Computed values

| formula | space group | case | method | remark | calculated smallest direct gap [eV] | observed |
|---|---|---|---|---|---|---|
| β-trisilicon tetranitride(0001) | P6_3/m, #176 | 7.3 Å film | HSE06@PBE | - | 3.362 | bulk Si3N4 (cubic spinel, Fd-3m): band gap = 4.8 eV (powder, soft X-ray absorption and emission spectroscopy) |
| orthorhombic germanium(II) selenide | - | - | rev-vdW-DF2 | - | 0.877 | smallest direct gap = 1.15 eV (single crystal, room-temperature absorption) |
| cubic boron monophosphide | - | - | DFT-PBE | - | 3.397 | BP (F-43m): smallest direct gap = 4.25 eV (film, photo- and electroreflectance) |
| lanthanum yttriate | P3m1, #156 | - | PBE0@PBE | - | 7.125 | - |
| GeSiO4 | I41md | - | DFT-PBE | - | 2.732 | - |
| diarsenic triselenide | C2/m, #12 | - | GLLB-SC | - | 1.086 | As2Se3 (phase not stated): smallest direct gap = 2.2 eV (single crystal, optical absorption and photoconduction) |
| Al2GaP2As(010) | Imm2, #44 | 7.9 Å film | PBE0@PBE | - | 3.110 | - |
| silicon(IV) oxide | - | thin (0001)-oriented layer, about 9 Å thick | WC | - | 3.686 | - |
| W2MoS5Se | Cm | sheet, 1 layer | HSE06@PBE | - | 2.262 | - |
| In2AlAs3 (indium aluminum arsenide) | P3m1, #156 | - | DFT-PBE | - | 0.254 | - |
| MoSSe | P-3m1 | - | PBE+D3(BJ) | - | 1.570 | - |
| ordered Cd0.5Hg0.5S0.5Te0.5(11-20) | P3m1, #156 | 6.5 Å film | PW91 | - | 1.496 | - |
| t-hafnium(IV) oxide | - | - | PBE0@PBE | - | 7.227 | HfO2 (monoclinic, P21/c): smallest direct gap = 5.61 eV (powder, 300 K, diffuse reflectance) |
| A-type yttrium sesquioxide(0001) | P-3m1, #164 | 5.9 Å film | DFT-PBE | - | 4.089 | bulk Y2O3 (bixbyite, Ia-3): band gap = 5.5 eV |
| wurtzite gallium mononitride(10-10) | - | 8.3 Å film | HSE06@PBE | - | 2.832 | bulk GaN (P63mc): band gap = 3.34 eV |
| ScIn3C3 | P-6m2 | (11-20) surface, 5.7 Å film | DFT-PBEsol | doubtful: the gap is so narrow that the bands may be crossed or inverted | 0.043 | - |
| In2GaP2As(010) | Imm2, #44 | 18.4 Å film | DFT-PBEsol | - | 0.762 | - |
| ordered Mg0.5Cd0.5S0.5Te0.5(11-20) | R3m, #160 | 4.3 Å film | DFT-PBEsol | - | 2.541 | - |
| ordered Mg2Si0.5Ge0.5(11-20) | R-3m, #166 | 11.2 Å film | DFT-HSE06 | - | 0.618 | - |
| caesium chloride | - | thin (001)-oriented layer, about 11 Å thick | DFT-PBE | - | 4.618 | - |
| alpha-GeTe | R3m | (11-20) surface, 8.3 Å film | HSE06@PBE | - | 1.037 | - |
| ZrSnN2Cl2 | C2/m, #12 | - | optB88-vdW | - | 1.365 | - |
| rutile GeO2 | P42/mnm | (100) surface, 13.3 Å film | HSE06@PBE | - | 3.749 | bulk GeO2 (rutile, P42/mnm): band gap = 4.6 eV (single crystal, spectroscopic ellipsometry) |
| beta-GaAlO3(100) | - | 5.8 Å film | DFT-PBE | - | 3.122 | GaAlO3 (alloy, R-3c): band gap = 6.45 eV (film, XPS energy-loss onset) |